Simulation summary

alpha-CuP2O4H4, neutral native H interstitial, 44 atoms per supercell by HISS => calculated widest gap near the Fermi level 1.748 eV, calculated gap between filled and empty levels 1.370 eV, net spin moment of the cell 3 μB, largest spin moment on one atom 0.830 μB
rhombohedral Al2CoFe4 (No. 166), (0001) slab, slab thickness = 5.8 Å by LDA => net moment 1.19 μB/atom
TaNb2WSe8 (Imm2), neutral W-on-Nb antisite, 24-atom cell, from the pure elements by GAM (remark: doubtful: it includes the strain energy of another functional's geometry) => defect formation energy 0.94 eV
tetragonal RuGdSi (No. 129) by r2SCAN => net moment 2.56 μB/atom; vs measured: saturation moment per atom 2.133 μB (magnetization)
trigonal PdPt2LaSi2 (No. 164) by r2SCAN => volume 18.1 Å³/atom
Ni2TeSe3 (R-3m) by LDA => density of states within about 0.4 eV of the Fermi level 0.574 states/eV per atom
1T-PtS2 (No. 164), Fe-on-Pt substitution, 11.1% Fe-doped by r2SCAN+rVV10 (remark: doubtful: the moment doesn't fit the electron count, so bands are partly filled on this k-mesh) => net spin moment of the cell 1.482 μB, largest spin moment on one atom 1.398 μB
MoSi2-type AlCr2, Zr-on-Cr substitution, site fraction 1/18 by MACE-MPA-0 (machine-learned potential) => substitution energy 1.53 eV